Simulation summary

DFT-PBEsol gives BaSrHfTiO6 in I-4, #82 a cell volume per atom of 13.1 Å³/atom.
GW (G0W0@PBEsol) predicts that WMoSSe3 in Cm (+5.4% shear strain between [010] and [100]) (remark: doubtful: the k-points may have missed a band edge, or a crossing of bands) has a calculated band gap of 1.12 eV.
PBE+D3(BJ) gives Hf4S5Se3 in Cm, #8 (at p = 4 GPa) an a-axis lattice constant of 23.53 Å, a unit cell dimension b of 3.588 Å, a c-axis lattice parameter of 6.205 Å, a crystallographic density Dx of 7.284 g/cm^3, a nearest-neighbor distance averaged over all atoms of 2.547 Å and an average Hf-site bond length (6 nearest neighbors) of 2.565 Å.
DFT-PBEsol gives Y-211 (BaY2CuO5) in Immm, #71 (remark: doubtful) an average DOS within approximately ±0.2 eV of the Fermi level of 0.134 states/eV per atom.
DFT (LDA) gives Heusler Co2FeGe in Fm-3m a magnetic moment per atom of 1.26 μB per atom. As measured, Co2FeGe (Fm-3m) has a saturation moment per atom of 1.427 μB (polycrystal, 1.8 K, VSM).
DFT-PBEsol gives TiCu in P6_3/mmc, #194 an elastic stiffness coefficient c33 of 194.8 GPa, an elastic stiffness coefficient c44 of 38.79 GPa and a largest local magnetic moment (spin contribution) of 0.557 μB.
PET-OMat-S (machine-learned potential) gives rock-salt AgCl in Fm-3m a cell volume per atom of 22.0 Å³/atom. As measured, AgCl (Fm-3m) has a volume of 21.33 Å³/atom (diffraction).
DFT-PBE predicts that Fe6Zn2BN in P4/mmm, #123 has a calculated band gap of 0.00 eV.
DFT-PBE predicts that Sc2Sb2SeSTe4 in Imm2 has a calculated band gap of 0.00 eV.
MACE-MPA-0 (machine-learned potential) gives Ir2Co5Ni in C2/m, #12 a cell volume per atom of 12.1 Å³/atom.
DFT-r2SCAN gives MgGaAlSe4 in I-4 (at 2 GPa) an ε(0) of 8.0.
PBE+rVV10L predicts that Hf2MoCN2 in P3m1 (-0.5% biaxial strain in the (0001) plane) has a cell volume per atom of 11.3 Å³/atom.
DFT-PBE gives Cs2AuAsI6 in P4/mmm, #123 (67% unlike-species pairs, P4/mmm ordering) (remark: doubtful: it includes the strain energy of another functional's geometry) a ΔE vs. Fm-3m order of 7.666 meV per atom.
DFT-PBEsol predicts that V3Co2NiSi3 in P3m1 (+1.6% uniaxial strain along [1-100]) has an average DOS within approximately ±0.2 eV of the Fermi level of 0.525 states/eV per atom, a spin polarization around the Fermi energy of 24.73 % and a largest local magnetic moment (spin contribution) of 0.444 μB.
DFT-PBE predicts that ilmenite-type magnesium metagermanate in R-3, #148 has an ε(0) of 11.4. Experiment gives MgGeO3 (Pbca) a static permittivity of 6.8 (polycrystal, microwave dielectric measurement).
DFT-PBEsol predicts that α-GeTe in R3m (at 3 GPa) has a cell volume per atom of 24.6 Å³/atom. Measurements on GeTe (Fm-3m) at ambient pressure find a volume of 27.16 Å³/atom (diffraction).
DFT-PBE gives CsCl-type SiRu in Pm-3m, #221 a crystallographic density Dx of 8.473 g/cm^3, a nearest-neighbor distance averaged over all atoms of 2.543 Å, an a-axis lattice constant of 2.936 Å and an average Si-site bond length (8 nearest neighbors) of 2.543 Å. Experiment gives it a density of 8.5 g/cm³ (β, B2) and a = 2.909 Å (CsCl type).
PBE+rVV10L gives Ti4PtZn in C2/m, #12 an average DOS within approximately ±0.2 eV of the Fermi level of 0.860 states/eV per atom.
DFT-PBEsol gives tetragonal diruthenium trisilicide (biaxial ε∥ = +0.75%, (001) plane) a cell volume per atom of 13.7 Å³/atom. Experiment gives unstrained Ru2Si3 (P-4c2) a volume of 13.47 Å³/atom (diffraction).
GFN1-xTB (tight binding) gives SnSi6C7 in R3m a calculated minimum direct band gap of 2.485 eV.
DFT (LDA) gives Pt3PdSi4 in Pm an average DOS within approximately ±0.2 eV of the Fermi level of 0.232 states/eV per atom.
DFT-r2SCAN gives YNiSb in F-43m an a-axis lattice constant of 6.332 Å, a crystallographic density Dx of 7.049 g/cm^3 and a nearest-neighbor distance averaged over all atoms of 2.742 Å. In experiments on YNiSb (F-43m), a = 6.312 Å (diffraction).
DFT-PBEsol gives Na3In in I4/mmm (at 6 GPa) a volumetric change of -21.25 %.
DFT-PBE predicts that InGa3Sb4 in R3m, #160 (remark: doubtful) has an elastic stiffness coefficient c44 of 22.05 GPa, a Poisson's ratio (Voigt–Reuss–Hill average) of 0.275, an estimated Vickers hardness (empirical correlation) of 3.341 GPa, a polycrystalline longitudinal sound velocity of 3.659 km s⁻¹, a transverse acoustic velocity vT in polycrystalline form of 2.039 km s⁻¹ and a Debye temperature from elastic constants of 213.7 K.